Calculated properties

| crystal | space group | method | remark | result | observed |
|---|---|---|---|---|---|
| Al6CoFe5 | #10 | DFT (r2SCAN) | the magnetic order is undecided | largest atomic moment 2.22 μB; magnetisation 0.00 T; size of the spin polarisation at Fermi level 0.00 %; lead of parallel spins over the best other order -2 meV per magnetic atom | - |
| B4CrHf | #55 | DFT (r2SCAN) | the magnetic order is undecided | largest atomic moment 1.16 μB; magnetisation 0.27 T; size of the spin polarisation at Fermi level 24 %; lead of parallel spins over the best other order 1 meV per magnetic atom | - |
| Lu12O28OsTa3 | #5 | DFT (r2SCAN) | - | largest atomic moment 1.36 μB; magnetisation 0.00 T; lead of parallel spins over the best other order -3 meV per magnetic atom | - |
| Ac2O6Os | #14 | r²SCAN+rVV10 | - | largest atomic moment 0.81 μB; magnetisation 0.00 T; lead of parallel spins over the best other order -5 meV per magnetic atom | - |
| AgCr3O8 | #12 | hybrid DFT (HSE06) | - | largest atomic moment 2.38 μB; magnetisation 0.00 T; lead of parallel spins over the best other order -5 meV per magnetic atom | - |
| Fe3NiP2 | #26 | DFT (r2SCAN) | the magnetic order is undecided | largest atomic moment 2.47 μB; magnetisation 0.73 T; size of the spin polarisation at Fermi level 60 %; lead of parallel spins over the best other order 2 meV per magnetic atom | - |
| CsCl-type SbU | - | DFT (r2SCAN) | - | largest atomic moment 2.72 μB; magnetisation 0.66 T; size of the spin polarisation at Fermi level 58 %; lead of parallel spins over the best other order 136 meV per magnetic atom | SbU (phase not stated): ordered moment = 2.82 μB (for U, 4.2 K) |
| TaVO4 | I41md | r²SCAN+rVV10 | - | largest atomic moment 1.50 μB; magnetisation 0.35 T; lead of parallel spins over the best other order 10 meV per magnetic atom | - |
| AgCo3N | #221 | DFT (r2SCAN) | - | largest atomic moment 1.63 μB; magnetisation 1.06 T; size of the spin polarisation at Fermi level 64 %; lead of parallel spins over the best other order 78 meV per magnetic atom | - |
| Cu3Nb2O8 | P-1 | DFT (r2SCAN) | the magnetic order is undecided | largest atomic moment 0.66 μB; magnetisation 0.08 T; lead of parallel spins over the best other order -9 meV per magnetic atom | ordered moment = 0.89 μB (for Cu, the larger of two copper sites' moments, at 1.6 K, by neutron diffraction, on a powder) |
| MoO6V3 | #146 | hybrid DFT (HSE06) | - | largest atomic moment 1.54 μB; magnetisation 0.00 T; lead of parallel spins over the best other order -99 meV per magnetic atom | - |
| TlFeSe2 | C2/m | DFT (r2SCAN) | - | largest atomic moment 3.28 μB; magnetisation 0.00 T | ordered moment = 2.1 μB (powder, for Fe, neutron diffraction) |